DFT results

TiTaRu2 in P4/mmm, at 2 GPa by DFT (PBE) → volume 15 Å³/atom
As in Cmce by PBE+D3(BJ) → volume 22 Å³/atom [experimental value: volume 22.13 Å³/atom (diffraction)]